Calculated properties

Task: estimate the r2SCAN+D3(BJ)-ATM result for cubic In3AlP4 in P-43m ((001)-plane biaxial strain: +2.4%).
Answer: electron effective mass 0.13 m0

Task: estimate the PBE+D3(BJ) result for hexagonal WMoS3Te in P-6m2.
Answer: calculated energy band gap 0.00 eV

Q: What does PET-MAD-S 1.6 (machine-learned potential) give for WC-type TaC in P-6m2?
A: The average volume per atom is 11.6 Å³ per atom.
As measured, TaC (Fm-3m) has a volume of 11.04 Å³/atom (diffraction).

Q: What does GGA-PBE give for rhombohedral Bi in R-3m?
A: The average volume per atom is 36.8 Å³ per atom.
As measured, it has a volume of 35.38 Å³/atom (diffraction).

Q: What does HSE give for trigonal InAlAsP in P3m1?
A: The calculated minimum direct energy gap is 1.850 eV.

Task: estimate the rigid-ion Morse (force field) result for monoclinic SnSi2O6 in C2 (ε_[100] = +3%, uniaxial) (remark: without LO-TO splitting).
Answer: highest Γ-point phonon frequency 1005 cm-1

Q: What does r²SCAN give for tetragonal InH2F in P4/mmm (ε_[001] = -1.5%, uniaxial)?
A: The DOS near EF (about ±0.2 eV) is 0.055 states/eV per atom, the strain energy is 2.853 meV per atom and the σ (uniaxial, tension positive) is -3.832 GPa.

Q: What does PET-OMat-S (machine-learned potential) give for PdAu2Sn in Fm-3m?
A: The average volume per atom is 18.7 Å³ per atom.

Q: What does GFN1-xTB (tight binding) give for hexagonal Ti3MoSe8 in P-6m2 (remark: doubtful: it relaxed to a cell whose proportions differ from the given one's by over 8%)?
A: The average volume per atom is 19.6 Å³ per atom.

Task: estimate the GGA-PBEsol result for monoclinic Ga4Al2N5Sb in Pm.
Answer: Hill shear modulus 67.41 GPa and VRH Young's modulus 170.6 GPa

Task: estimate the r2SCAN+D3(BJ) result for trigonal In3GaTe4 in P3m1 ((0001)-plane biaxial strain: -3%).
Answer: average volume per atom 33.1 Å³ per atom

Task: estimate the GGA-PBEsol result for orthorhombic BaBiO2I in Cmcm.
Answer: a 6.037 Å, b 13.89 Å, lattice parameter c 5.838 Å, mass per unit volume 6.855 g/cm^3 and mean NN distance 2.568 Å
In experiments on BaBiO2I (Cmcm), a = 6.049, b = 14.022, c = 5.821 Å (diffraction, on the paper's own axes).

Q: What does GGA-PBE give for Nb3FeCo8 in P63mc?
A: The a is 4.733 Å and the lattice parameter c is 15.37 Å.

Q: What does GGA-PBEsol give for willemite-II Si3N4 (+2.4% equibiaxial strain in (111), other strain components zero)?
A: The calculated minimum direct energy gap is 3.740 eV.
Experimentally, unstrained Si3N4 (c (cubic), Fd-3m) has a band gap of 4.8 eV.

Task: estimate the GGA-PBEsol result for monoclinic K2BaSnO4 in C2/m ((100)-plane biaxial strain: +3.6%).
Answer: a 12.17 Å, b 3.571 Å, lattice parameter c 6.716 Å, mass per unit volume 4.568 g/cm^3, mean NN distance 2.323 Å and minimum first-shell distance around Sn 2.059 Å

Task: estimate the GGA-PBE result for CdSn3S4 in R-3m (+3% uniaxial strain along [0001]).
Answer: average volume per atom 24.2 Å³ per atom

Q: What does optB88-vdW give for rhombohedral GeSiC2 in R3m (+1% equibiaxial strain in (11-20), other strain components zero)?
A: The strain energy is 3.430 meV per atom and the mean biaxial stress (tension positive) is 4.756 GPa.

Task: estimate the GGA-PBE result for hexagonal FeRh2Ni in P-6m2 (remark: doubtful).
Answer: average volume per atom 12.5 Å³ per atom

Q: What does PET-MAD-S 1.6 (machine-learned potential) give for a free-standing 2D crystal of Mo4SSeTe6 (+3% equibiaxial in-plane strain)?
A: The strain energy is 17.44 meV per atom and the mean normal membrane stress (tension positive) is 4.881 N/m.

Task: estimate the PBE0@PBE result for monoclinic MgZnSi2O6 in Cm (ε_[010] = +2%, uniaxial).
Answer: calculated minimum direct energy gap 6.307 eV

Task: estimate the PBE+rVV10L result for trigonal Pb3SiGe4 in P3m1 (ε_[1-100] = -0.75%, uniaxial).
Answer: calculated energy band gap 0.00 eV

Q: What does r²SCAN give for rhombohedral Ag3CuI4 in R-3m?
A: The electron effective mass is 0.28 m0.

Task: estimate the PBE+D3(BJ) result for monoclinic WMoS2Se2 in Cm (ε_[010] = -0.8%, uniaxial).
Answer: lowest optical phonon frequency at Γ (imaginary shown as negative) 115.4 cm-1, average high-frequency dielectric constant 13.10 and orientationally averaged refractive index in the long-wavelength limit 3.619

Q: What does PET-MAD-S 1.6 (machine-learned potential) give for tetragonal GeSi5 in I-4m2?
A: The average volume per atom is 20.6 Å³ per atom.

Q: What does HSE06@PBE give for a free-standing 2D crystal of Sb2Se2Te (uniaxially strained in-plane by +2.25%, normal to a shortest lattice vector)?
A: The EA is 4.65 eV.

Q: What does GGA-PBEsol give for α-TeO2 in P41212 (-1.2% uniaxial strain along [110]) (remark: without LO-TO splitting)?
A: The highest Γ-point phonon frequency is 727 cm-1.
Measurements on unstrained TeO2 (alpha-TeO2 tetragonal, P41212) find a highest zone-centre phonon of 784 cm⁻¹ (single crystal, polarized Raman).

Task: estimate the GGA-PBEsol result for cubic VFeP in F-43m.
Answer: lowest optical phonon frequency at Γ (imaginary shown as negative) 306.4 cm-1

Q: What does r²SCAN give for tetragonal Pt8In2Se in P4/mmm?
A: The DOS near EF (about ±0.4 eV) is 0.391 states/eV per atom.

Task: estimate the r²SCAN result for trigonal NbMoS3Se in P3m1 (external pressure of 3 GPa).
Answer: DOS near EF (about ±0.4 eV) 0.346 states/eV per atom

Q: What does PBE+U give for SrNi3Sn4O12 in Im-3?
A: The heat of formation is -1.91 eV per atom.

Task: estimate the SevenNet-0 (machine-learned potential) result for wurtzite GaN in P63mc (+1.2% biaxial strain in the (0001) plane).
Answer: lowest optical phonon frequency at Γ (imaginary shown as negative) 136.0 cm-1

Task: estimate the GGA-PBE result for tetragonal InGa2N3 in I-4m2 (ε_[001] = -1%, uniaxial).
Answer: harmonic average of the effective mass of holes over crystal directions 0.177 m0, strain energy 0.578 meV per atom and σ (uniaxial, tension positive) -1.246 GPa